Calculated properties

crystal  space group  system  functional  remark  result  lab value
LuNbO3  P21  -  DFT (r2SCAN)  -  crystallographic density D_x 8.61 g cm⁻³; energy above the convex hull of competing phases -44 meV atom⁻¹; crystal binding energy relative to isolated atoms 7.15 eV per atom  -
La2 Mg1 Mn2 N2 P2  I4/mmm, no. 139  (103) slab  DFT (r2SCAN)  -  surface energy γ 1.05 J/m^2  -
Bi3 Cu1  Pnma, no. 62  -  r2SCAN+rVV10  -  mean atomic volume 27.9 Å^3/atom  -
Bi1 Mo1 O4  Pna2_1, no. 33  -  r2SCAN+U  -  highest magnetic moment on any atom 0.50 μ_B; volume magnetization μ_0M 0.00 T; E(lowest non-FM order) − E(FM) -1 meV per magnetic atom  -
Dy2MgS4  Cmc21  -  hybrid DFT (HSE06)  4f levels left out  computed bandgap 2.16 eV  Dy2MgS4 (monoclinic): band gap = 2.38 eV (single crystal)
MoReOs6  P-6m2  -  DFT (r2SCAN)  -  crystallographic density D_x 20.73 g cm⁻³; energy above the convex hull of competing phases -3 meV atom⁻¹; crystal binding energy relative to isolated atoms 7.81 eV per atom; density of states at the Fermi energy 0.65 per eV per atom  -
Fe1 Ge2 Lu1  Cmcm, no. 63  -  DFT (PBEsol)  -  magnetic moment per atom 0.00 μB per atom  -
Lu1 Ni1 O3  Pnma, no. 62  -  DFT (r2SCAN)  -  mean atomic volume 10.2 Å^3/atom  Lu1 Ni1 O3 (P21/c): volume = 10.31 Å³/atom (diffraction)
thortveitite-type Cu2As2O7  -  -  r2SCAN+U  -  K_0 92 GPa  -
Ge3 Ir5 Sr1  P2_1/m, no. 11  -  DFT (r2SCAN)  -  mean atomic volume 16.4 Å^3/atom  -
Li2RhO3  C2/m  -  DFT (r2SCAN)  -  crystallographic density D_x 5.15 g cm⁻³; energy above the convex hull of competing phases -10 meV atom⁻¹; crystal binding energy relative to isolated atoms 4.44 eV per atom; density of states at the Fermi energy 0.35 per eV per atom  -
Pb5HfO8  P2/m  -  r2SCAN+rVV10  -  crystallographic density D_x 8.91 g cm⁻³; energy above the convex hull of competing phases 17 meV atom⁻¹; crystal binding energy relative to isolated atoms 4.99 eV per atom  -